tetragonal intermetallic PdSn2 (I41/acd, no. 142) by r2SCAN meta-GGA => mean atomic volume 22 A^3/atom [measured: volume = 21.37 Å³/atom (diffraction)]
trigonal barium bismuth oxide (BaBi2O6) (P-31m, no. 162) by r2SCANh => mean atomic volume 17 A^3/atom
LiIrZn2 (Fm-3m) by r2SCAN meta-GGA => mean atomic volume 13 A^3/atom
orthorhombic magnesium cadmium sulfide (Mg2CdS3) (Fdd2, no. 43) by HSE06 hybrid DFT => mean atomic volume 24 A^3/atom
monoclinic Ni15CoSi8O32 (C2/m, no. 12) by r2SCAN+U => mean atomic volume 9 A^3/atom
rock-salt TaC (Fm-3m) by r2SCAN meta-GGA => mean atomic volume 11 A^3/atom [measured: volume = 11.04 Å³/atom (diffraction)]
wurtzite-derived beta-copper gallium oxide by r2SCAN+rVV10 => mean atomic volume 12 A^3/atom [measured: volume = 11.90 Å³/atom (293 K, diffraction)]
MgVSi2O6 (C2/c) by r2SCAN+U => mean atomic volume 10 A^3/atom
monoclinic lanthanum orthoantimonate (P21/c, no. 14) by r2SCAN+rVV10 => mean atomic volume 15 A^3/atom
cubic Sn6GeO8 (F-43m, no. 216) by r2SCAN meta-GGA => mean atomic volume 19 A^3/atom
monoclinic rubidium rhenium nitride (Rb3ReN3) (P21/c, no. 14) by r2SCAN meta-GGA => mean atomic volume 22 A^3/atom
orthorhombic mercury thallium telluride (Hg6Tl2Te) (Fmmm, no. 69) by r2SCAN meta-GGA => mean atomic volume 30 A^3/atom
orthorhombic intermetallic Sr4Pt3Cu (Pmm2, no. 25) by r2SCAN+rVV10 => mean atomic volume 26 A^3/atom
Fe5B2 (C2/c) by r2SCAN meta-GGA => mean atomic volume 10 A^3/atom
triclinic Cs3EuCu4(SO4)8 (P1, no. 1) by r2SCAN+U => mean atomic volume 14 A^3/atom
bismuth ruthenate pyrochlore, nonmagnetic calculation by r2SCAN meta-GGA => mean atomic volume 12 A^3/atom
Sr3Al2O6 (R-3) by r2SCAN meta-GGA => mean atomic volume 15 A^3/atom
cubic lithium magnesium gallium oxide (LiMg6GaO8) (Fm-3m, no. 225) by r2SCAN meta-GGA => mean atomic volume 9 A^3/atom
trigonal magnesium aluminum sulfide (Mg2Al2S5) (P-3m1, no. 164) by optB86b-vdW => mean atomic volume 20 A^3/atom
orthorhombic intermetallic CaNiIn4 (Pmma, no. 51) by r2SCAN meta-GGA => mean atomic volume 22 A^3/atom [measured: CaNiIn4 (Cmcm): volume = 22.13 Å³/atom (diffraction)]
monoclinic zirconium vanadium carbide (Zr2V2C3) (C2/m, no. 12) by GGA-PBEsol => mean atomic volume 12 A^3/atom
orthorhombic molybdenum cobalt boride (Mo2CoB2) (Immm, no. 71) by r2SCAN meta-GGA => mean atomic volume 10 A^3/atom
Cu8Ti15TaO40 (P1) by HSE06 hybrid DFT => mean atomic volume 11 A^3/atom
Ca2NF (R-3m) by HSE06 hybrid DFT => mean atomic volume 15 A^3/atom